hexagonal LaBr3 (P63/m): theory against experiment

Band gap
- calculated, DFT-r2SCAN: 3.55 eV
- calculated, PBE+D3(BJ): 3.15 eV
- calculated, WC: 2.98 eV
- calculated, DFT-PBEsol: 3.16 eV
- calculated, HSE06@PBE: 5.39 eV
- calculated, HISS, on the r2SCAN+rVV10 structure: 5.10 eV
- calculated, DFT-HSE06: 4.64 eV
- calculated, B3LYP: 4.96 eV
- calculated, DFT (LDA): 3.10 eV
- calculated, RPBE: 2.81 eV
- calculated, DFT-PBE: 3.02 eV
- calculated, DD-r2SCANH with spin-orbit coupling: 5.37 eV
- calculated, GW (G₀W₀@PBE): 5.97 eV
- calculated, PBE0: 5.34 eV
- experiment: 5.9 eV
- experiment: 5.4 eV (optical gap, 10 K, synchrotron luminescence excitation spectra)
- experiment: 5.3 eV